We ran r2SCAN+rVV10 on tetragonal ordered Ta0.5Nb0.5Co3Al2 in I4/mmm (-1.5% biaxial strain in the (001) plane) and found that its volume is 11.8 Å^3/atom.

When tetragonal ordered Sr0.25Ca0.75S in P4/mmm is calculated with r²SCAN, the formation energy is -2.46 eV per atom.

When trigonal Ca2FeO3 in P-3m1 is calculated with HSE06, the volume is 12.4 Å^3/atom.

We ran HSE06 on rhombohedral ordered GaP0.4As0.4Sb0.2 in R3m (-0.5% biaxial strain in the (10-10) plane) and found that its calculated Eg (direct) is 0.502 eV, its ΔE vs. the undeformed cell is 0.576 meV/atom and its mean in-plane stress (negative in compression) is -0.808 GPa.

We ran r²SCAN on tetragonal RbAlSiO4 in I-4 and found that its electron effective mass is 0.50 m0.

We ran HSE06 on Pd4SiGe in Imma and found that its volume is 14.9 Å^3/atom.

We ran LDA on cubic Zr4C3N in Pm-3m and found that its volume is 12.3 Å^3/atom.

We ran r²SCAN on monoclinic Li2HgGeS2Se2 in C2 and found that its volume is 22.9 Å^3/atom.

We ran LDA on tetragonal MgAg3 in I4/mmm and found that its volume is 16.3 Å^3/atom. In experiments on MgAg3 (Pm-3m), the volume is 17.34 Å³/atom (diffraction).

We ran PET-OMat-S (machine-learned potential) on cubic MgZrPdAl in F-43m and found that its compression modulus is 99 GPa.

We ran GFN1-xTB (tight binding) on tetragonal ordered GaP0.25As0.5Sb0.25 in I-4 (-3% uniaxial strain along [110], other dimensions held) and found that its ΔE vs. the undeformed cell is 7.765 meV/atom and its axial stress under uniaxial loading (tensile positive) is -3.479 GPa.

We ran HSE12s on TiAgZnGa in Pmmm and found that its calculated band gap is 0.00 eV.

We ran r²SCAN on hexagonal BaCu2 in P6/mmm and found that its lowest zone-center optical phonon frequency (negative if imaginary) is 97.57 cm-1.

When cubic Sr2TiGeO6 in Fm-3m is calculated with PBEsol, the Poisson's ratio (Voigt–Reuss–Hill average) is 0.234, the polycrystalline longitudinal sound velocity is 7.790 km/s, the isotropic aggregate VS is 4.587 km/s and the Debye temperature from elastic constants is 673.3 K.

We ran SG4 on rhombohedral Sr2AuO2Br in R-3m (on the lattice of Sr2AgO2Br) and found that its calculated band gap is 2.70 eV.

We ran r²SCAN on tetragonal Cu2HgSiSe4 in I-42m and found that its volumetric mass density is 6.183 g/cm³, its average nearest-neighbor distance is 2.382 Å, its cell parameter a is 5.758 Å, its cell parameter along the c axis is 10.88 Å and its average nearest-neighbor distance at the 4-coordinate Se site is 2.457 Å. Experiment gives Cu2HgSiSe4 (wurtz-stannite, Pmn21) a density of 6.248 g/cm³ (300 K, X-ray).

We ran LDA on orthorhombic ordered Mg0.75Hg0.25O in Pmm2 and found that its DOS near EF (about ±0.2 eV) is 0.040 states/eV per atom.

We ran PBEsol on rhombohedral ordered In0.25Ga0.75P0.75Sb0.25 in R3m (-0.5% biaxial strain in the (0001) plane) and found that its calculated band gap is 0.00 eV.

We ran LDA on cubic PbSe2 in Fd-3m and found that its DOS near EF (about ±0.4 eV) is 0.780 states/eV per atom.

When cubic CdS in F-43m is calculated with PBEsol+D4 (remark: doubtful), the average electronic part of the relative permittivity is 6.394 and the long-wavelength index of refraction (isotropic average) is 2.529. Experimentally, it has an electronic permittivity of 5.27 (zincblende) and a refractive index of 2.5 (hawleyite, at 589 nm).

When tetragonal Sc3IrRuTl in I4/mmm is calculated with LDA, the DOS near EF (about ±0.4 eV) is 0.390 states/eV per atom.

When cubic TiMo2 in Fd-3m is calculated with r²SCAN, the bulk resistivity at room temperature is 14.0 micro-ohm cm.

We ran N12-SX on orthorhombic SiGe2 in C222_1 (remark: doubtful: it includes the strain energy of another functional's geometry) and found that its enthalpy of mixing ΔH_mix with respect to pure P43212 germanium and P43212 silicon is 26.69 meV/atom.

We ran HISS on rhombohedral MgCdZnSe3 in R3m and found that its calculated band gap is 2.53 eV.

We ran MACE-MPA-0 (machine-learned potential) on monoclinic KCdClBr2 in P2_1/m (remark: doubtful: it relaxed to a cell whose proportions differ from the given one's by over 8%) and found that its lowest zone-center optical phonon frequency (negative if imaginary) is 34.65 cm-1.

When Sc2InN3 in Cmcm is calculated with PET-OMat-S (machine-learned potential), the volume is 12.0 Å^3/atom.

When BaNiBr6 in R-3m is calculated with HSE06, the elastic stiffness c44 is 8.93 GPa, the Poisson's ratio (Voigt–Reuss–Hill average) is 0.276, the polycrystalline longitudinal sound velocity is 1.967 km/s, the isotropic aggregate VS is 1.094 km/s and the Debye temperature from elastic constants is 115.0 K.

We ran optPBE-vdW on orthorhombic VNO2F6 in Cmmm (at 2 GPa) and found that its lowest zone-center optical phonon frequency (negative if imaginary) is 12.01 cm-1.

We ran r²SCAN on trigonal Nb2TiSiC4 in P3m1 (+0.8% uniaxial strain along [11-20]) and found that its lowest zone-center optical phonon frequency (negative if imaginary) is 88.85 cm-1.

We ran r²SCAN on rhombohedral ordered In0.125Ga0.625Al0.25As in R3m (remark: without LO-TO splitting) and found that its maximum zone-center phonon frequency (no LO-TO splitting) is 381 cm-1.

We ran PET-OMat-S+D3(BJ) (machine-learned potential) on monoclinic GaSBr in C2/m (remark: without LO-TO splitting) and found that its maximum zone-center phonon frequency (no LO-TO splitting) is 353 cm-1.

When hexagonal NiCo2SiGe in P-6m2 (at 3 GPa) is calculated with LDA, the DOS near EF (about ±0.2 eV) is 0.837 states/eV per atom.